When Zr3V3C4 (space group #156) is calculated with DFT (PBEsol), the spin polarisation in the vicinity of the Fermi level is 23.35 % and the largest atomic spin magnetic moment is 0.818 μ_B.

We ran r2SCAN+D3(BJ) on Mg2HfSiO6 (space group #146) and found that its lowest Γ-point phonon frequency excluding acoustic modes (imaginary reported as negative) is 188.0 cm-1.

We ran DFT (PBE) on CuNbO3 (space group R-3c) (-2% uniaxial strain along [11-20]) and found that its total energy per atom referenced to zero strain is 1.664 meV/atom and its σ (uniaxial, tension positive) is -2.228 GPa.

In the lab, WC (P-6m2) shows a volume of 10.38 Å³/atom (diffraction). We ran MACE-MPA-0 (machine-learned potential) on hexagonal WC (space group P-6m2) and found that its volume is 10.2 Å3/atom.

We ran DFT (PBEsol) on GaScO3 (space group #148) and found that its volume is 10.6 Å3/atom.

We ran MACE-MPA-0 (machine-learned potential) on GeCO4 (space group #9) and found that its formation energy is -1.34 eV atom⁻¹.

We ran TPSS on ZnSO4 (space group #82) and found that its computed E_g is 4.86 eV.

When MgZnO2 (space group #156) (ordering with P3m1 symmetry, 17% of pairs unlike) is calculated with r2SCAN meta-GGA, the formation energy is -2.25 eV atom⁻¹.

In experiments on OsP2 (Pnnm), a = 5.101, b = 5.902, c = 2.918 Å (diffraction, on the paper's own axes). In experiments on unstrained OsP2 (orthorhombic, Pnnm), the density is 9.47 g/cm³. We ran DFT (PBEsol) on marcasite-type OsP2 (uniaxial strain ∥ [100]: -2%) and found that its length of lattice vector a is 4.992 Å, its cell length b is 5.916 Å, its c lattice constant is 2.933 Å, its ρ_calc is 9.669 g/cm3, its mean NN distance is 2.260 Å and its minimum distance from Os to its nearest neighbors is 2.336 Å.

When TiGeO4 (space group #47) (+2% strain along [100], no Poisson relaxation) is calculated with WC, the computed min. direct gap is 1.075 eV.

We ran DFT (PBEsol) on SiSn (space group Cm) (+2% biaxial strain in the (001) plane, other dimensions held) and found that its computed E_g is 0.00 eV.

We ran DFT (PBE) on TiWSi4 (space group #38) and found that its volume is 14.2 Å3/atom.

When ZrSnO4 (space group C2) (+1.5% biaxial strain in the (001) plane, other dimensions held) is calculated with r2SCAN meta-GGA (remark: doubtful: a control may not isolate what it is meant to, or may not be quite as described), the mean NN distance is 1.944 Å, the minimum distance from Zr to its nearest neighbors is 1.953 Å and the maximum first-shell Zr–neighbour separation r_max is 1.959 Å.

When Ge2InSbTe5 (space group P-3m1) is calculated with rev-vdW-DF2, the volume is 29.9 Å3/atom.

Measurements on MgS (Fm-3m) at ambient pressure find a highest zone-centre phonon of 240 cm⁻¹ (infrared spectroscopy). When niningerite (MgS) (at p = 10 GPa) is calculated with PBEsol+D3(BJ)-ATM (remark: without LO-TO splitting), the ω_max(Γ) is 332 cm-1.

We ran LAK on LaSn2Ge2 (space group #164) (remark: doubtful: it includes the strain energy of another functional's geometry) and found that its formation energy is -0.14 eV atom⁻¹.